Compound, Symmetry, Case, Method, Remark, Highest zone-center phonon frequency [cm-1], measured
AgInSn, #107, -, MACE-MPA-0 (machine-learned potential), without LO-TO splitting, 94, -
ordered Ga₀.₅Al₀.₅N, #156, -1.6% equibiaxial strain in (11-20), DFT-PBE, without LO-TO splitting, 772, -
lutetium monosilicide, #63, -, PET-OMat-S (machine-learned potential), without LO-TO splitting, 348, -
MgSnO₂, #107, -, PBE+D3(BJ), without LO-TO splitting, 570, -
YCd4BiO4, P4/mmm, -, DFT-PBE, without LO-TO splitting, 445, -
SnPtS₄, #10, -, MACE-MPA-0+D3(BJ) (machine-learned potential), without LO-TO splitting, 330, -
In₂AlAs₂Sb, #44, -, PET-OMAD-S (machine-learned potential), without LO-TO splitting, 324, -
ScBN₂, #187, -, rev-vdW-DF2, without LO-TO splitting, 957, -
manganese(II) bromide, -, atomically thin sheet, MACE-MPA-0 (machine-learned potential), without LO-TO splitting, 214, -
Mg4ZrSnO8, F-43m, -, DFT-PBEsol, without LO-TO splitting, 760, -
PbMnSe2, I41/amd, -, SevenNet-0 (machine-learned potential), without LO-TO splitting, 165, -
wurtzite cadmium telluride, #186, -, DFT-PBEsol, without LO-TO splitting, 145, CdTe (F-43m): highest zone-centre phonon 141 cm⁻¹ (Raman scattering)
SiGe7, P-43m, -0.8% biaxial strain in the (111) plane, Tersoff (force field), without LO-TO splitting, 420, -
Hf₂VN₃, #164, -, PET-MAD-S 1.6 (machine-learned potential), without LO-TO splitting, 581, -
Hf₄AlN₃, #194, -, SevenNet-l3i5 (machine-learned potential), without LO-TO splitting, 442, -
Sr2SnTiO6, I4/m, -, DFT-PBE, without LO-TO splitting, 735, -
NaLiCu2Se2, P4mm, +3% uniaxial strain along [001], MACE-MPA-0 (machine-learned potential), without LO-TO splitting, 229, -
ordered Sn₀.₂₅Ge₀.₂₅Si₀.₅O₂, #5, -, SevenNet-0 (machine-learned potential), without LO-TO splitting, 1050, -
wurtzite GaSb, P63mc, -1.5% uniaxial strain along [0001], DFT-PBEsol, without LO-TO splitting, 224, "GaSb (F-43m): highest zone-centre phonon 226 cm⁻¹ (by Raman scattering, on a bulk sample)"
ZrSiS, P4/nmm, +0.8% biaxial strain in the (110) plane, PET-MAD-S 1.6 (machine-learned potential), without LO-TO splitting, 332, "unstrained ZrSiS (tetragonal PbFCl-type, P4/nmm): highest zone-centre phonon 347 cm⁻¹ (single crystal, 300 K, Raman spectroscopy)"
fluorite-type CoSi2, Fm-3m, "-1.5% biaxial strain in the (111) plane, other dimensions held", SevenNet-l3i5 (machine-learned potential), without LO-TO splitting, 322, -
SnC, P63mc, -, DFT-r2SCAN, without LO-TO splitting, 662, -
La₂ZnSiO₆, #123, -, MACE-MPA-0+D3(BJ) (machine-learned potential), without LO-TO splitting, 866, -
zinc tantalate, #136, -, PET-OMat-S (machine-learned potential), without LO-TO splitting, 853, -
ordered InP₀.₂₅As₀.₇₅, #38, -, DFT-PBE, without LO-TO splitting, 283, -
L10 AuCu, -, "biaxially strained by +1% in the (001) plane, cell otherwise fixed", PET-OMat-S (machine-learned potential), without LO-TO splitting, 178, -
lanthanum scandate, #156, -, MACE-MPA-0 (machine-learned potential), without LO-TO splitting, 560, -
ScSbSeTe₂, -, "atomically thin sheet, +1% in-plane biaxial strain", DFT-r2SCAN, without LO-TO splitting, 245, -
CuIn2SnO6, P-6m2, -, MACE-MPA-0 (machine-learned potential), without LO-TO splitting, 590, -
tetragonal strontium magnesium tungstate, -, "biaxially strained by +2% in the (001) plane, cell otherwise fixed", PET-OMat-S (machine-learned potential), without LO-TO splitting, 785, "unstrained Sr2MgWO6 (I4/m): highest zone-centre phonon 857 cm⁻¹ (powder, Raman)"
ordered W₀.₇₅Mo₀.₂₅Fe₂, #156, -, SevenNet-0 (machine-learned potential), without LO-TO splitting, 421, -
sodium bismuthate, #161, R3c symmetry prior to optimization, DFT-PBEsol, without LO-TO splitting, 621, -